DFT results

formula, space group, system, experiment, theory, result
BaZn2As2, "P-3m1, #164", -, -, HSE06, calculated direct gap Eg^dir 1.09 eV
Li2NbH7, Amm2, -, -, r2SCAN, calculated direct gap Eg^dir 3.42 eV
KBeMnF6, "C2/c, #15", -, -, HSE06, calculated direct gap Eg^dir 4.79 eV; calculated density 2.83 g/cm^3
LiLaTeF2, "R3m, #160", -, -, HSE06, calculated direct gap Eg^dir 3.62 eV; calculated density 5.47 g/cm^3
shortite Na2Ca2(CO3)3, -, -, "optical gap 6.05 eV (powder, UV cutoff edge in diffuse reflectance)", HSE06, calculated direct gap Eg^dir 6.66 eV
Tl4U3O11, C2/m, no spin, -, r2SCAN, calculated direct gap Eg^dir 1.72 eV
Ba2SbCl, "R-3m, #166", -, -, HSE06, calculated direct gap Eg^dir 1.54 eV
Cs2V2HBr5, "Amm2, #38", -, -, r2SCAN+U, calculated direct gap Eg^dir 3.16 eV